Calculated properties

Pt$_4$Se$_3$S$_5$ (space group #6)
functional: optB88-vdW
remark: doubtful: it includes the strain energy of another functional's geometry
mixing energy relative to PtS$_2$ and PtSe$_2$ in the R-3m structure: 5.110 meV/atom

Na2AlGaTe4 (space group I-42m)
functional: WC
average electron effective mass: 0.23 m_e

Sc$_2$InYN$_4$ (space group #99)
functional: PBEsol
formation energy per atom: -1.43 eV per atom

YLiSSe (space group #35)
functional: r2SCAN
average electron effective mass: 0.52 m_e

Mg$_3$RhGa$_2$ (space group #71)
functional: r2SCAN
remark: without LO-TO splitting
maximum zone-center phonon frequency (no LO-TO splitting): 296 1/cm

Nb2Cu (space group P4/nmm)
functional: PBEsol
bulk resistivity × MFP, c direction: 14.71 10⁻¹⁶ Ω m²

Hf2RhCu (space group P4/mmm)
functional: r2SCAN
density: 12.81 g/cm3
mean nearest-neighbour distance: 2.799 Å
a: 3.227 Å
cell parameter along the c axis: 6.512 Å
avg. NN distance at the Cu site (14 neighbors): 2.984 Å

yttrium orthovanadate (space group #63)
functional: TM
cell volume per atom: 14.7 Å³/atom
lab value: YVO4 (I41/amd): volume 13.28 Å³/atom (diffraction)

Sc$_3$Se$_2$P$_2$ (space group #12)
functional: PBEsol
bulk modulus B: 60 GPa

YAuOSe (space group #67)
functional: rev-vdW-DF2
remark: doubtful: it includes the strain energy of another functional's geometry
formation energy per atom: -2.02 eV per atom

Zn$_2$SbTe (space group #38)
functional: PBEsol
density: 7.088 g/cm3
mean nearest-neighbour distance: 2.726 Å
a: 4.945 Å
unit-cell edge length b: 5.443 Å
cell parameter along the c axis: 6.617 Å
avg. NN distance at the Zn site (7 neighbors): 2.798 Å

D03 triiron silicide, -3.6% uniaxial strain along [110]
functional: HSE06
calculated band gap E$_g$: 0.00 eV
lab value: unstrained Fe3Si (Fm-3m): band gap 0 eV (metallic, no gap)

4H-tin disulfide
functional: PET-OMAD-S+D3(BJ) (machine-learned potential)
remark: doubtful: it relaxed to a cell whose proportions differ from the given one's by over 8%; without LO-TO splitting
maximum zone-center phonon frequency (no LO-TO splitting): 354 1/cm
lab value: SnS2 (P-3m1): highest zone-centre phonon 339 cm⁻¹ (single crystal, room-temperature far-infrared reflectivity)

PtAuIn$_2$ (space group #164)
functional: PET-OMat-S (machine-learned potential)
formation energy per atom: -0.40 eV per atom

hexagonal Mn$_3$Ge (space group #194)
functional: r2SCAN
a: 5.452 Å
cell parameter along the c axis: 4.384 Å
density: 6.989 g/cm3
mean nearest-neighbour distance: 2.687 Å
shortest Mn nearest-neighbour distance: 2.687 Å
longest Mn–neighbour distance in the first coordination sphere: 2.760 Å
lab value: a = 5.36, c = 4.32 Å (hexagonal DO19)

Cs$_3$RbTlBr$_5$ (space group #1)
functional: HSE06
remark: doubtful
hole effective mass (harmonic mean over directions): 1.808 m_e

V$_4$Rh (space group #87)
functional: SevenNet-l3i5 (machine-learned potential)
remark: without LO-TO splitting
maximum zone-center phonon frequency (no LO-TO splitting): 214 1/cm

Zn$_2$SSe (space group #25)
functional: HSEsol
calculated smallest valence-to-conduction band gap at the same k-point: 2.625 eV

AgTaCu$_2$ (space group #187)
functional: HSE06
formation energy per atom: 0.21 eV per atom

ditungsten boride (space group #140), +4.5% uniaxial strain along [100], other dimensions held
functional: r2SCAN+SOC
DOS near E$_F$ (about ±0.2 eV): 0.521 states/eV per atom
strain-induced change in total energy: 39.99 meV/atom
tension-positive uniaxial stress: 22.04 GPa

ZrSSe (space group #11), +1.5% biaxial strain in the (100) plane, other dimensions held
functional: HSE06+D3
remark: without LO-TO splitting
maximum zone-center phonon frequency (no LO-TO splitting): 312 1/cm

K$_2$YBiSeS$_3$ (space group #6)
functional: PBEsol
remark: doubtful
hole effective mass (harmonic mean over directions): 0.600 m_e

Nb$_5$Ir (space group #65)
functional: SevenNet-l3i5 (machine-learned potential)
G$_{Hill}$: 29.90 GPa
modulus of elasticity (Hill average): 85.50 GPa
Hill-averaged Poisson ratio: 0.430
polycrystalline longitudinal sound velocity: 4.867 km/s
transverse sound velocity v$_t$ of the polycrystalline aggregate: 1.706 km/s
Θ$_D$ (elastic): 221.6 K

In$_3$Al$_4$P$_7$ (space group #160)
functional: HSE06
formation energy per atom: -0.54 eV per atom